Computed values

Crystal, Space group, Functional, Remark, Result, experimental value
Bi2 Mg1 Mn1 Sr1, P-3m1, r2SCAN, -, maximum atomic magnetic moment μ_max 4.37 Bohr magnetons; magnetisation μ0M 0.00 T; energy of the lowest non-ferromagnetic order relative to the ferromagnetic state -175 meV per magnetic atom, -
Ag1 Mn1 Zn1, Pnma, r2SCAN, -, formation energy from the elements -0.01 eV/atom, -
K3PrS3, R-3c, r2SCAN, -, V/N 28.4 Å³/atom, -
Au1 Pd1, Pm-3m, r2SCAN, -, net magnetization 0.00 μB/atom, -
rubidium germanium iodide (RbGeI3), Pm-3m, HSEsol, -, calculated band-gap energy 0.58 eV, -
LaPtSi, Imm2, r2SCAN, -, V/N 20.9 Å³/atom, -
Ac3 Bi1 Se3, C2, r2SCAN+rVV10, -, formation energy from the elements -2.06 eV/atom, -
RbYbPt5, P4/mmm, r2SCAN, -, maximum atomic magnetic moment μ_max 0.68 Bohr magnetons; magnetisation μ0M 0.06 T; magnitude of the spin polarization at the Fermi level 42 %; energy of the lowest non-ferromagnetic order relative to the ferromagnetic state 3 meV per magnetic atom, -
Bi1 Pb1 Y2 Zn1, R-3m, r2SCAN, -, formation energy from the elements -0.78 eV/atom, -
Ag1 Cl8 Fe2, C2/m, r2SCAN+U, -, maximum atomic magnetic moment μ_max 4.06 Bohr magnetons; magnetisation μ0M 0.00 T; energy of the lowest non-ferromagnetic order relative to the ferromagnetic state -3 meV per magnetic atom, -
F6 Fe1 Si1, P-1, r2SCAN+U, -, V/N 11.4 Å³/atom, -
Mg1 O5 Sc2 Yb1, Cmcm, PBE, -, V/N 11.6 Å³/atom, -
2H-tin disulfide, -, r2SCAN+rVV10, -, ρ 4.39 g/cm³; E_compound − E_competing phases -86 meV per atom; cohesive energy 3.73 eV/atom, "density 4.3 g/cm³, cohesive energy 3.49 eV per atom (heats of formation)"
Ac1 Lu1 O3, Pnma, r2SCAN, -, formation energy from the elements -3.77 eV/atom, -
Cl4 Li4 Mn1 O1, Cm, r2SCAN, -, maximum atomic magnetic moment μ_max 4.01 Bohr magnetons; magnetisation μ0M 0.00 T; energy of the lowest non-ferromagnetic order relative to the ferromagnetic state -147 meV per magnetic atom, -
Nb5 Sc5 Si8, P-1, PBE, -, formation energy from the elements -0.81 eV/atom, -
Cl6 Mo1 Rb1 V1, P3m1, PBE, -, net magnetization 0.00 μB/atom, -
LiSrP, Pnma, r2SCAN, -, V/N 21.7 Å³/atom, -
Ca5 Sb2 Si1, P-3m1, r2SCAN+rVV10, -, ρ 2.91 g/cm³; E_compound − E_competing phases 225 meV per atom; cohesive energy 3.47 eV/atom, -
Ag1 Cl6 Cs1 Si1, P-421m, r2SCAN+rVV10, -, ρ 3.12 g/cm³; E_compound − E_competing phases 21 meV per atom; cohesive energy 3.34 eV/atom, -
Co2 Sc1, P63/mmc, PBE, -, V/N 13.6 Å³/atom, Co2 Sc1 (Fd-3m): volume 13.63 Å³/atom (diffraction)
Bi2 Ge5 Te8, P-3m1, HSE06, -, calculated band-gap energy 0.78 eV, -
As1 Cr2 Rb1 Se2, P-6m2, r2SCAN+rVV10, -, ρ 5.36 g/cm³; E_compound − E_competing phases 19 meV per atom; cohesive energy 3.65 eV/atom, -
Ba1 Cl3 V1, P21/m, r2SCAN+U+rVV10, -, ρ 3.89 g/cm³; E_compound − E_competing phases 318 meV per atom, -
LaNi2Sn2, I4/mmm, r2SCAN, -, ρ 7.88 g/cm³; E_compound − E_competing phases 49 meV per atom; cohesive energy 4.48 eV/atom; total density of states (TDOS) at EF 0.75 per eV per atom, -
Lu2 S4 Se1 Zr1, Cm, r2SCAN, -, net magnetization 0.00 μB/atom, -
tantalum dioxyfluoride (TaO2F), Pmma, r2SCAN, -, net magnetization 0.00 μB/atom, -
Lu5 N6 O6 Ta3, P1, HSE06, -, net magnetization 0.00 μB/atom, -
Be4 O13 S3, P-43m, PBE, -, net magnetization 0.00 μB/atom, -
Co1 Cu1 F6 Li1, Pc, r2SCAN+U, the magnetic order is undecided, maximum atomic magnetic moment μ_max 3.08 Bohr magnetons; magnetisation μ0M 0.00 T; energy of the lowest non-ferromagnetic order relative to the ferromagnetic state 0.0 meV per magnetic atom, -
ordered Ba0.5Ca0.5SiO3, P4/mmm, r2SCAN, -, net magnetization 0.00 μB/atom, -
Hf3 Pt1, Pm-3n, PBE, -, net magnetization 0.00 μB/atom, -